Simulation summary

compound, space group, case, method, result, experiment
Sc2Ca2O5, R-3m, -, r²SCAN+rVV10, signed distance to the hull of all other phases (positive above) 137 meV/atom, -
La2SiO4Se, Pbcm, -, HSE06 hybrid DFT, computed band gap E_g 3.81 eV, -
uranyl metaborate, C2/c, -, r²SCAN+rVV10, atomic volume 12.4 Å³/atom, volume = 12.85 Å³/atom (diffraction)
Ag4MgCd8In3Se15I, Pm, -, HSEsol, mass density 5.61 g/cm3; signed distance to the hull of all other phases (positive above) 19 meV/atom, -
TiS2, C2/m, -, r²SCAN+rVV10, formation energy from the elements -1.45 eV/atom, "TiS2 (P-3m1): formation enthalpy = -407 kJ/mol (powder, thermochemical tables of Kubaschewski et al.)"
germanium monoarsenide, P63/m, -, r2SCAN meta-GGA, formation energy from the elements -0.04 eV/atom, -
Mn5Si2, Ibam, elements: metals, r2SCAN meta-GGA, minimum anti-site pair energy 2.00 eV, -
thallium bismuth disulfide, R-3m, -, r²SCAN+rVV10, atomic volume 26.8 Å³/atom, "volume = 26.59 Å³/atom (295 K, diffraction)"